First-principles data

LDA run on NbReS2Se2 (P-6m2) finished: density of states within about 0.2 eV of the Fermi energy = 0.749 states/eV per atom, largest local magnetic moment (spin contribution) = 0.000 μB
PBEsol run on HfTiGe2 (Pmn21), on the lattice of HfTiSi2 finished: density of states within about 0.2 eV of the Fermi energy = 0.244 states/eV per atom
PBEsol run on Cr2As (P4/nmm) (remark: doubtful) finished: net magnetization = 0.21 μB per atom
PBEsol run on 2H-gallium arsenide, uniaxial strain ∥ [11-20]: +1.2% finished: atomic volume = 22.8 Å³ per atom [lab value: unstrained GaAs (F-43m): volume 22.59 Å³/atom (diffraction)]
PBEsol run on Ba2SnTiO6 (Amm2) finished: calculated band gap = 1.81 eV
PBE run on CuPt-ordered GaP0.5As0.5 (remark: without LO-TO splitting) finished: maximum zone-center phonon frequency (no LO-TO splitting) = 337 1/cm
PBE run on InAl2PAs2 (Imm2) (remark: doubtful) finished: average high-frequency dielectric constant = 10.25, zero-frequency electronic refractive index (directional average) = 3.202
PBE+U run on FeCo3Se8 (R-3) finished: density of states within about 0.4 eV of the Fermi energy = 0.260 states/eV per atom, spin polarization around the Fermi energy = 91.91 %, largest local magnetic moment (spin contribution) = 2.273 μB